* L12 Fe3Pt (Pm-3m): DFT-r2SCAN (remark: doubtful: it includes the strain energy of another functional's geometry) E_f -0.13 eV atom⁻¹
* SnGe2O6 (P1), P1 order with 67% unlike pairs: DFT-PBE configurational energy relative to the ordered C2 structure containing 67% unlike pairs 0.009 meV/atom
* Fe6GaAs (P-6m2), treated as non-magnetic: SCAN density of states within about 0.2 eV of the Fermi energy 2.363 states/eV per atom
* LaBiIn2O6 (P-3m1): DFT-PBEsol harmonic mean of the directional hole effective masses 1.973 mₑ
* Fe2P-type CoNiP: DFT-PBE density 7.595 g/cc, mean NN distance 2.223 angstrom, lattice constant a 5.826 angstrom, length of lattice vector c 3.316 angstrom, average Co-site bond length (11 nearest neighbors) 2.520 angstrom
* K3CO3F (R-3c): DFT-PBE lattice constant a 7.570 angstrom, length of lattice vector c 16.41 angstrom, density 2.401 g/cc, mean NN distance 1.972 angstrom, shortest C nearest-neighbour distance 1.304 angstrom, largest C–ligand distance in the first coordination shell 1.304 angstrom; vs experiment: a = 7.418, c = 16.392 Å
* Ba3Al2Si2 (Immm), biaxial ε∥ = +1.5%, (100) plane: DFT-r2SCAN average volume per atom 32.4 Å3/atom; vs experiment: unstrained Ba3Al2Si2 (Immm): volume = 29.86 Å³/atom (diffraction)
* Zr2WTiSe8, sheet: DFT-PBEsol E_vac − EF 5.09 eV
* TaWSe2Te2 (P-6m2): DFT (LDA) density of states within about 0.2 eV of the Fermi energy 0.827 states/eV per atom
* GeSb2Te4 (I-4m2): DFT-PBEsol average volume per atom 30.7 Å3/atom
* Mg2Sn3O5 (Imm2): DFT-PBEsol density 4.962 g/cc, mean NN distance 1.998 angstrom, lattice constant a 3.250 angstrom, b 18.82 angstrom, length of lattice vector c 5.305 angstrom, average Sn-site bond length (4 nearest neighbors) 2.458 angstrom
* CuSnO2, sheet, +2.25% biaxial strain in its plane: DFT-PBEsol mean NN distance 2.029 angstrom, out-of-plane distance between the outermost atoms 1.447 angstrom, shortest Cu nearest-neighbour distance 1.956 angstrom, largest Cu–ligand distance in the first coordination shell 1.956 angstrom
* HfMoC2O8 (I-4m2), pressurized to 1.5 GPa: DFT-PBEsol lattice constant a 6.371 angstrom, length of lattice vector c 5.326 angstrom, density 6.552 g/cc, mean NN distance 1.505 angstrom, average Mo-site bond length (8 nearest neighbors) 2.106 angstrom
* ordered W0.8Mo0.2 (Fmmm), biaxial ε∥ = -1%, (100) plane: DFT-PBE average volume per atom 15.9 Å3/atom
* R-Nb2O5: HSE06@PBE calculated band-gap energy 4.13 eV; vs experiment: Nb2O5 (U3O8 type): band gap = 3.3 eV
* InB3N4 (P-43m): vdW-DF-cx ν (Hill average) 0.264, calculated Vickers hardness (empirical relation) 22.67 GPa, isotropic aggregate VP 9.490 km s⁻¹, transverse wave speed cT in a polycrystalline solid 5.374 km s⁻¹, Debye temperature from elastic wave velocities 885.4 K
* CdHgSbCl (P3m1), at 0.5 GPa: PBE+D4 average volume per atom 33.5 Å3/atom
* chalcopyrite CuAlS2 (I-42d): PW91 average volume per atom 18.8 Å3/atom; vs experiment: volume = 18.57 Å³/atom (diffraction)
* GaFeO3 (Pm-3m): DFT-PBE density of states within about 0.2 eV of the Fermi energy 0.358 states/eV per atom, spin polarisation in the vicinity of the Fermi level -10.38 %, highest spin magnetic moment among all atomic sites 2.316 μB; vs experiment: GaFeO3 (Pc2_1n, Pna21): ordered moment = 3.9 μB (for Fe, Fe1 site)
* Al2GaNSb2 (P3m1): PET-OMat-S (machine-learned potential) C11 -1.74 GPa, C12 99.88 GPa, C13 38.12 GPa, C33 116.6 GPa, C44 19.10 GPa
* BaPbSr2Hf4O12 (I4/mmm), -0.5% biaxial strain in the (001) plane: DFT-PBEsol (remark: doubtful) harmonic mean of the directional hole effective masses 1.269 mₑ
* Sn2WO5 (C2/m): DFT-PBEsol Sn-site bond distance averaged over the first neighbor shell 2.338 angstrom
* Mg5ZnSe6 (C2/m): DFT-PBEsol polycrystalline shear modulus in the Voigt-Reuss-Hill approximation 42.54 GPa, VRH-averaged elastic modulus E 105.5 GPa, ν (Hill average) 0.240, isotropic aggregate VP 5.207 km s⁻¹, transverse wave speed cT in a polycrystalline solid 3.045 km s⁻¹
* GaTe, sheet, uniaxially strained in-plane by +4%, normal to a shortest lattice vector: HSE06@PBE CBM depth below vacuum 3.17 eV
* ordered NiSn0.75Si0.25 (Pm): WC (remark: doubtful: it includes the strain energy of another functional's geometry) E_f -0.29 eV atom⁻¹
* NaMnO2 (P-1): DFT-PBE calculated band-gap energy 1.38 eV
* Sr2CdGeO5 (Pmm2): r²SCAN+rVV10 density of states within about 0.2 eV of the Fermi energy 0.134 states/eV per atom
* SrH2 (Fm-3m): DFT-PBE lowest ω_opt(Γ) (< 0 if imaginary) 595.4 cm⁻¹, average ε∞ 3.599, directionally averaged long-wavelength refractive index 1.897, birefringence n∥ − n⊥ relative to the optic axis 0.000
* NiRhCuAl (F-43m): MACE-MPA-0 (machine-learned potential) average volume per atom 12.7 Å3/atom
* AlTaO4 (P-4m2): DFT-PBEsol lattice constant a 3.386 angstrom, length of lattice vector c 5.108 angstrom, density 7.710 g/cc, mean NN distance 1.910 angstrom, shortest Al–X distance (X any atom) 1.910 angstrom; vs experiment: AlTaO4 (alumotantite, Pbcn): density = 7.47 g/cm³
* ordered Zr0.5Ti0.5O2 (P2/c): DFT-PBE electron effective mass m* 0.74 mₑ
* FeAlO3 (R32): DFT-r2SCAN (remark: not the ground state) magnetic moment 1.00 μB/atom; vs experiment: FeAlO3 (orthorhombic, Pna21): saturation moment per atom = 0.08 μB (powder, approximate, spontaneous magnetization per Fe)